Calculated properties

compound & space group & case & measured & theory & remark & top zone-centre optical mode [1/cm] \\
\hline
GaNbC$_2$ & P6$_3$mc & - & - & SevenNet-l3i5 (machine-learned potential) & without LO-TO splitting & 809 \\
In$_2$GaSb$_2$As & Imm2 & - & - & r²SCAN & without LO-TO splitting & 223 \\
PbCd$_2$Se$_3$ & Imm2 & - & - & SevenNet-l3i5 (machine-learned potential) & without LO-TO splitting & 166 \\
Cu2InGaO4 & P-3m1 & - & - & SevenNet-0+D3(BJ) (machine-learned potential) & without LO-TO splitting & 739 \\
Ti$_3$Ni$_3$Al$_2$ & Pm & - & - & PET-OMat-S (machine-learned potential) & without LO-TO splitting & 391 \\
In2Al2PBi3 & Pmm2 & - & - & GGA-PBEsol & without LO-TO splitting & 375 \\
NiCl$_2$ & P-3m1 & - & - & DFT-LDA & without LO-TO splitting & 277 \\
L12 AuPd$_3$ & - & - & - & GGA-PBEsol & without LO-TO splitting & 211 \\
In$_4$BP$_3$Sb$_2$ & Cm & - & - & GGA-PBEsol & without LO-TO splitting & 633 \\
Sr2TaSnO6 & P4/mmm & - & - & MACE-MPA-0 (machine-learned potential) & without LO-TO splitting & 580 \\
Al2GaInN4 & P-42m & +1% isotropic strain within the (001) plane & - & GGA-PBEsol & without LO-TO splitting & 660 \\
SnPb$_2$Si$_3$Ge$_6$ & P31m & -2.4% biaxial strain in (0001), no Poisson relaxation & - & r²SCAN & without LO-TO splitting & 370 \\
TaNbSe8 & P422 & - & - & MACE-MPA-0 (machine-learned potential) & without LO-TO splitting & 214 \\
Li$_2$AuP & P6$_3$/mmc & - & - & GGA-PBEsol & without LO-TO splitting & 438 \\
ordered Hf$_{0.5}$Ti$_{0.5}$O$_2$ & I-4m2 & -1.2% (001) biaxial strain & - & GGA-PBEsol & without LO-TO splitting & 710 \\
GdLaO$_3$ & P3m1 & - & - & SevenNet-0 (machine-learned potential) & without LO-TO splitting & 447 \\
Al$_2$NP & P3m1 & - & - & GGA-PBE & without LO-TO splitting & 627 \\
rhombohedral GeTe & - & - & highest zone-centre phonon = 123 cm⁻¹ (Raman) & DFT-LDA & without LO-TO splitting & 129 \\
HgSiCSe & - & sheet, +3% biaxial strain in its plane & - & GGA-PBE & without LO-TO splitting & 762 \\
Ba$_3$TaTi$_2$O$_9$ & P4/mmm & - & - & MACE-MPA-0 (machine-learned potential) & without LO-TO splitting & 555 \\
NaAu3Se2 & P-3m1 & - & - & MACE-MPA-0 (machine-learned potential) & without LO-TO splitting & 230 \\
BaRhAgIn$_2$ & I4mm & - & - & SevenNet-0 (machine-learned potential) & doubtful: it relaxed to a cell whose proportions differ from the given one's by over 8%; without LO-TO splitting & 170 \\
Te-I & - & 1.5 GPa & Te (trigonal, P3121) at ambient pressure: highest zone-centre phonon = 140 cm⁻¹ (300 K, Raman scattering) & r2SCAN+rVV10+SOC & without LO-TO splitting & 133 \\
Mg$_2$HgZnSe$_4$ & P4mm & - & - & vdW-DF-cx & doubtful: it relaxed to a cell whose proportions differ from the given one's by over 8%; without LO-TO splitting & 239 \\